{"compound": "monoclinic MnS2", "space_group": "P2_1/m", "method": "PBE", "heat of formation [eV/atom]": -0.58, "experiment": "MnS2 (Pa-3): formation enthalpy = -223.9 kJ/mol (298 K)"}
{"compound": "triclinic Mg8O7F2", "space_group": "P-1", "method": "r2SCAN+rVV10", "bulk modulus K [GPa]": 128}
{"compound": "orthorhombic RhTi", "space_group": "Cmmm", "method": "r2SCAN", "atomic volume [Å³ per atom]": 14.7, "experiment": "RhTi (P4/mmm): volume = 14.95 Å³/atom (diffraction)"}
{"compound": "AgScSe2", "space_group": "R-3m", "method": "r2SCAN+D4", "atomic volume [Å³ per atom]": 21.7}
{"compound": "tetragonal ZnMn2MgGe2", "space_group": "P4mm", "method": "r2SCAN", "maximum on-site magnetic moment [Bohr magnetons]": 3.48, "magnetization [T]": 0.00, "unsigned degree of spin polarisation at E_F [%]": 0.0, "energy of the lowest non-ferromagnetic order relative to the ferromagnetic state [meV per magnetic atom]": -81}
{"compound": "monoclinic AlTlLiF5", "space_group": "Pc", "method": "r2SCAN", "density [g cm⁻³]": 5.18, "energy relative to the most stable decomposition products [meV per atom]": 49, "cohesive energy (E_coh) [eV/atom]": 4.65}
{"compound": "rhombohedral CoO2H", "space_group": "R3m", "method": "HSE06", "theoretical energy band gap [eV]": 4.09}
{"compound": "Cu2PdCl4", "space_group": "P21/c", "method": "r2SCAN+rVV10", "heat of formation [eV/atom]": -0.67}
{"compound": "trigonal Ta2N3", "space_group": "P-3m1", "method": "r2SCAN+rVV10", "atomic volume [Å³ per atom]": 11.8}
{"compound": "rock-salt LiCl", "method": "HSE06", "atomic volume [Å³ per atom]": 16.7, "experiment": "volume = 17.00 Å³/atom (diffraction)"}
{"compound": "hexagonal ReMnBr6", "space_group": "P-62m", "method": "r2SCAN+U", "atomic volume [Å³ per atom]": 31.8}
{"compound": "orthorhombic NiCoW2Si2", "space_group": "Ama2", "method": "r2SCAN", "shear modulus [GPa]": 166, "tensile modulus [GPa]": 419}
{"compound": "LiV2F6", "space_group": "P42/mnm", "method": "HSE06", "theoretical energy band gap [eV]": 0.00}
{"compound": "orthorhombic SnHgBa", "space_group": "Pnma", "method": "r2SCAN", "atomic volume [Å³ per atom]": 31.7, "experiment": "SnHgBa (P63/mmc): volume = 33.17 Å³/atom (diffraction)"}
{"compound": "tetragonal Be2LuSi2", "space_group": "I4/mmm", "method": "r2SCAN", "atomic volume [Å³ per atom]": 14.2}
{"compound": "rhombohedral V3Ra2Cs2F12", "space_group": "R-3", "method": "r2SCAN+U", "heat of formation [eV/atom]": -3.32}
{"compound": "tetragonal RuLi2Cs4P4", "space_group": "P-42m", "method": "r2SCAN", "net spin moment [μ_B/atom]": 0.00}
{"compound": "cubic AlLu7C2", "space_group": "Fm-3m", "method": "r2SCAN", "density [g cm⁻³]": 9.47, "energy relative to the most stable decomposition products [meV per atom]": 174, "cohesive energy (E_coh) [eV/atom]": 5.17, "N(E_F) [per eV per atom]": 0.56}
{"compound": "CaMn4Pd3O12", "space_group": "Im-3", "method": "PBE", "density [g cm⁻³]": 6.39, "energy relative to the most stable decomposition products [meV per atom]": 100, "cohesive energy (E_coh) [eV/atom]": 4.69}
{"compound": "rhombohedral Bi11Cd6Mg9Pm", "space_group": "R3m", "method": "r2SCAN", "remark": "4f moments left out", "net spin moment [μ_B/atom]": 0.00}
{"compound": "orthorhombic NiTeO3", "space_group": "Pnma", "method": "r2SCAN+U", "theoretical direct gap E_g^dir [eV]": 2.93}
{"compound": "orthorhombic CoFeSc6", "space_group": "Amm2", "method": "PBEsol", "density [g cm⁻³]": 4.12, "N(E_F) [per eV per atom]": 1.12}
{"compound": "tetragonal WOCl3", "space_group": "P-42_1m", "method": "r2SCAN+U+rVV10", "remark": "the magnetic order is undecided", "net spin moment [μ_B/atom]": 0.00}
{"compound": "trigonal La3O2NBr2", "space_group": "P3m1", "method": "r2SCAN+rVV10", "shear modulus [GPa]": 18, "tensile modulus [GPa]": 49}
{"compound": "Ni2MnGa", "space_group": "I4/mmm", "method": "r2SCAN", "atomic volume [Å³ per atom]": 12.0}
{"compound": "rhombohedral W2K3Cl9", "space_group": "R3", "method": "r2SCAN", "heat of formation [eV/atom]": -1.54, "experiment": "W2K3Cl9 (P63/m): formation enthalpy = -2355 kJ/mol (298 K, combustion and solution calorimetry)"}
{"compound": "tetragonal Al2ZnBeRh4", "space_group": "I4/mmm", "method": "r2SCAN", "atomic volume [Å³ per atom]": 12.6}
{"compound": "monoclinic Cr2CuKS4", "space_group": "C2", "method": "r2SCAN", "density [g cm⁻³]": 3.87, "energy relative to the most stable decomposition products [meV per atom]": 49, "cohesive energy (E_coh) [eV/atom]": 3.93}
{"compound": "FeS3", "space_group": "Im-3", "method": "PBE", "net spin moment [μ_B/atom]": 0.00}
{"compound": "vacancy-ordered double perovskite Cs2ZrBr6", "space_group": "Fm-3m", "method": "G0W0 with the Bethe-Salpeter equation (from r2SCAN)", "theoretical optical band gap (G0W0-BSE) [eV]": 3.78, "lowest direct excitonic transition energy from G₀W₀ and the Bethe–Salpeter equation [eV]": 3.80, "theoretical binding energy of the exciton associated with the optical gap [eV]": 1.37, "experiment": "Cs2ZrBr6 (Fm-3m): optical gap = 3.76 eV (nanostructure, UV-visible absorption onset)"}
{"compound": "rhombohedral Os5Re2B4", "space_group": "R-3m", "method": "r2SCAN", "atomic volume [Å³ per atom]": 11.4}
{"compound": "tetragonal BeIrLuSi2", "space_group": "I-4m2", "method": "PBE", "theoretical energy band gap [eV]": 0.00}